First-principles data

crystal & space group & system & theory & atomic volume [Å^3/atom] & experiment \\
\hline
ZnCdSSe & #160 & - & DFT-LDA & 22.6 & - \\
TiZr$_2$TaSi$_8$ & #38 & - & GGA-PBEsol & 15.3 & - \\
W$_3$TaSi$_8$ & #12 & uniaxial strain ∥ [100]: +3% & PET-MAD-S 1.6 (machine-learned potential) & 13.8 & - \\
V$_8$DyAs$_5$ & #59 & - & GGA-PBE & 15.6 & - \\
Nb$_2$TaB$_2$ & #127 & +3% (001) biaxial strain & GGA-PBE & 13.3 & - \\
ReBiO4 & Cmcm & - & rSCAN & 13.3 & volume = 13.20 Å³/atom (diffraction) \\
Ta$_3$Ge$_2$Si$_4$ & #5 & uniaxial strain ∥ [100]: -2% & PET-OMat-S (machine-learned potential) & 15.1 & - \\
CrMnB8 & P2/m & - & PET-OMat-S (machine-learned potential) & 7.3 & - \\
Al$_2$GaAs$_3$ & #156 & - & GFN1-xTB (tight binding) & 22.4 & - \\
Sn$_2$PdCu$_3$Ag$_2$ & #6 & - & GGA-PBE & 16.5 & - \\
NbAgO$_3$ & #12 & - & r²SCAN & 16.1 & NbAgO3 (Pbcm): volume = 12.15 Å³/atom (292 K, diffraction) \\
Ruddlesden-Popper SnBa$_2$O$_4$ & - & +1.5% (110) biaxial strain & GGA-PBEsol & 16.5 & unstrained SnBa2O4 (I4/mmm): volume = 16.17 Å³/atom (diffraction) \\
CoNi2Cu & Cmmm & - & DFT-LDA & 10.2 & - \\
GaSb$_2$BN$_4$ & #25 & - & rev-vdW-DF2 & 14.4 & - \\
antiperovskite Na$_3$OCl & - & -2% (111) biaxial strain & PET-OMAD-S (machine-learned potential) & 17.6 & unstrained Na3OCl (Pm-3m): volume = 18.18 Å³/atom (diffraction) \\
ReHf$_2$WS$_5$Se$_3$ & #6 & - & r2SCAN+D3(BJ) & 20.7 & - \\